Calculated properties

compound & system & method & electron work function [eV] & experimental value \\
\hline
2H-tantalum disulfide & 2D form, 3 layers & PBE+D3(BJ) & 5.9 & TaS2 (P63/mmc): work function = 5.6 eV \\